TiSiC2 (R3m), +2% biaxial strain in the (0001) plane, other dimensions held by PET-MAD-S 1.6+D3(BJ) (machine-learned potential) (remark: without LO-TO splitting) => highest Γ-point phonon frequency 763 cm⁻¹
NbTiN₂ (P-6m2) by MACE-MPA-0 (machine-learned potential) (remark: without LO-TO splitting) => highest Γ-point phonon frequency 629 cm⁻¹
Ga₃As₂Sb (I-4m2) by DFT (PBEsol) (remark: without LO-TO splitting) => highest Γ-point phonon frequency 248 cm⁻¹
dilithium metasilicate (Cmc2₁) by PET-OMAD-S (machine-learned potential) (remark: without LO-TO splitting) => highest Γ-point phonon frequency 1006 cm⁻¹
TiAgIr₂ (P4/mmm) by PET-OMAD-S (machine-learned potential) (remark: without LO-TO splitting) => highest Γ-point phonon frequency 224 cm⁻¹
KSnBi (P6₃mc) by DFT (PBEsol) (remark: without LO-TO splitting) => highest Γ-point phonon frequency 152 cm⁻¹
bromargyrite (silver monobromide) by DFT (PBEsol) (remark: without LO-TO splitting) => highest Γ-point phonon frequency 87 cm⁻¹ [experiment: highest zone-centre phonon = 79 cm⁻¹ (290 K, far-infrared reflection)]
indium oxide fluoride (R-3m) by DFT (PBEsol) (remark: without LO-TO splitting) => highest Γ-point phonon frequency 477 cm⁻¹